MACE-MPA-0 (machine-learned potential) predicts that trigonal MnTaP2 (space group P-3m1) has a bulk modulus of 157 GPa.

rev-vdW-DF2 gives trigonal ordered TiS1.5Se0.5 (space group P3m1) (remark: doubtful) a density of states within about 0.2 eV of the Fermi level of 0.211 states/eV per atom.

MACE-MPA-0 (machine-learned potential) predicts that monoclinic WMoN (space group P2/m) (+3% shear deformation between [010] and [100]) has an energy relative to the unstrained cell of 2.900 meV/atom and a shear stress of 2.604 GPa.

Experimentally, BP (F-43m) has a smallest direct gap of 4.25 eV (film, photo- and electroreflectance). hybrid DFT (HSE06) gives BP (space group P-6m2) a theoretical smallest direct gap of 1.246 eV.

MACE-MPA-0 (machine-learned potential) predicts that tetragonal TiNbO4 (space group I-4m2) ([001] axis strained uniaxially by +3%) has a volume of 13 Å³ per atom.

DFT-PBE predicts that paraelectric SnPS3 (biaxial ε∥ = -0.75%, (001) plane) has a longest distance from S to its first shell of neighbours of 2.054 Å and a strain normal to the (001) plane of 0.806 %.

DFT-PBE gives hexagonal ordered W0.25Mo0.75S2 (space group P-6m2) (biaxial ε∥ = +1%, (0001) plane) (remark: doubtful) a mean electron mass of 0.64 electron masses.

rev-vdW-DF2 gives trigonal ScGe2SbSe5 (space group P3m1) (biaxial ε∥ = -1.5%, (0001) plane) a volume of 24 Å³ per atom.

DFT-PBE gives orthorhombic In2GaAlSb4 (space group Fmm2) a volume of 33 Å³ per atom.

DFT-PBE predicts that orthorhombic TaWO4 (space group Cmmm) (biaxial ε∥ = -1%, (001) plane) has a density of states within about 0.2 eV of the Fermi level of 0.463 states/eV per atom, an energy relative to the unstrained cell of 4.013 meV/atom and a mean in-plane stress, positive in tension of -5.330 GPa.

DFT-PBEsol gives monoclinic NaLiAl2O4 (space group C2/m) (+1.2% shear deformation between [001] and [010]) a mean distance to the nearest neighbour of 1.984 Å, a shortest distance from Al to its first shell of neighbours of 1.900 Å and a longest distance from Al to its first shell of neighbours of 1.962 Å.

PET-OMat-S (machine-learned potential) gives HfTi2NiSi4 (space group Pm) a volume of 15 Å³ per atom.